Calculated properties

crystal & space group & case & expt. & functional & remark & result \\
\hline
inverse spinel cobalt gallate & Imma, no. 74 & - & CoGa2O4 (spinel, Fd-3m): optical gap = 3.55 eV (single crystal, pseudo-direct, optical absorption) & r2SCAN+D3 & - & calculated band gap 0.9 eV \\
hcp scandium & - & - & bulk modulus = 56.6 GPa (α, close-packed hexagonal, 300 K) & HSE06+D3 & - & bulk elastic modulus 64 GPa \\
C15 ZrMo2 & Fd-3m & - & volume = 18.20 Å³/atom (diffraction) & LDA & - & cell volume per atom 17 Å^3/atom \\
W5Si3-type Cr$_5$Si$_3$ & - & - & formation enthalpy = -211.3 kJ/mol (tetragonal, 298 K) & r2SCANh & - & E$_f$ -0.1 eV/atom \\
tetragonal magnesium difluoride & - & structure relaxed at the r²SCAN level & band gap = 12.0 eV & B3LYP & - & calculated band gap 9.7 eV \\
monoclinic zirconium(IV) oxide & - & - & a = 5.151, b = 5.212, c = 5.317 Å (high-resolution neutron powder diffraction, on the paper's own axes) & PBEsol & - & lattice parameter along the a axis 5.128 Å; b-axis length 5.211 Å; lattice parameter c 5.296 Å; angle between the a and c axes 99.61 deg \\
ReO3-type scandium(III) fluoride & - & - & bulk modulus = 61 GPa (290 K, neutron powder diffraction) & SCAN & - & bulk elastic modulus 103 GPa \\
scheelite-type strontium molybdate(VI) & - & - & highest zone-centre phonon = 886 cm⁻¹ (powder, FT-Raman) & rVV10 & without LO-TO splitting & highest optical phonon frequency at Γ 854 cm^-1 \\
copper(II) aluminate spinel & - & - & formation enthalpy = -1824 kJ/mol, or -2.701 eV/atom (powder, DSC of the reaction with CO) & LDA & - & E$_f$ -2.6 eV/atom \\
IrAs3 & Im-3 & - & a = 8.467 Å & r2SCAN+D3 & - & lattice parameter along the a axis 8.477 Å \\
Ni2TaAl & Fm-3m & - & a = 5.949 Å (Cu2MnAl type) & HSE06 & - & lattice parameter along the a axis 5.933 Å \\
pyrite ferrous disulfide & - & - & shear modulus = 125.7 GPa (pyrite, 298 K, Voigt-Reuss-Hill average), Young's modulus = 286.8 GPa (pyrite, 298 K, average value), Poisson's ratio = 0.15 (pyrite), C11 = 381.8 GPa (single crystal, 300 K), C12 = 31 GPa (single crystal, 300 K) & PBE0 & - & shear modulus (isotropic average) 140 GPa; effective isotropic Young modulus Y 310 GPa; polycrystalline Poisson's ratio ν 0.110; C$_{11}$ 367 GPa; C$_{12}$ 14.9 GPa; C$_{13}$ 14.9 GPa \\
CuAs2O4 & P42/mbc & - & - & vdW-DF3-opt2 & - & E$_f$ -1.1 eV/atom \\
rock-salt barium monosulfide & - & geometry optimized at the r²SCAN+rVV10 level & smallest direct gap = 3.94 eV (NaCl structure, 2 K, at X) & DD-RSH-CAM with spin-orbit coupling & - & calculated minimum vertical gap between the valence and conduction bands 3.93 eV \\
Cs$_2$SnP$_2$Se$_6$ & P2$_1$/c, no. 14 & - & volume = 32.97 Å³/atom (293 K, diffraction) & r2SCAN & - & cell volume per atom 35 Å^3/atom \\
Sc$_5$Ge$_3$ & P6$_3$/mcm, no. 193 & - & - & PBE+D3 & - & cell volume per atom 19 Å^3/atom \\